Crystal	Space group	System	Theory	Remark	Result	experiment
cubic Li2PdAl intermetallic	F-43m	-	HSE06	-	average volume per atom 14 Å^3/atom	volume 13.72 Å³/atom (diffraction)
rhombohedral aluminum sulfide (Al3S2)	R-3m	-	PBEsol	-	bulk modulus B_0 76 GPa	-
Co7Sn	Fm-3m	-	r2SCAN	doubtful: it includes the strain energy of another functional's geometry	heat of formation 0.2 eV atom⁻¹	-
rhombohedral sodium scandium silver chloride (NaScAg2Cl6)	R3	-	rSCAN	doubtful	effective mass of electrons 2.75 m0	-
rhombohedral ordered Ga0.625Al0.375N	R3m	-	PBEsol	-	direction-averaged hole mass m_h (harmonic mean) 0.583 m0	-
tetragonal ordered Sn0.5Ge0.5S	P4/mmm	-	r2SCAN	-	VRH shear modulus G 35.49 GPa; Hill-averaged Young's modulus 89.28 GPa; elastic constant C11 104.5 GPa; elastic constant C12 64.33 GPa; elastic constant C13 14.72 GPa; elastic constant C33 156.8 GPa	-
monoclinic GdRhGa intermetallic	C2/m	-	PBEsol+DMFT	-	maximum long-time d-shell magnetic moment in the paramagnetic phase 0.030 μB; largest instantaneous d-shell moment m_inst 1.182 μB; quasi-particle mass in units of the bare band mass 1.033	-
rhombohedral Pb5Si8C	R3m	fixed Sn5Si8C cell	LDA	-	calculated band gap E_g 0.0 eV	-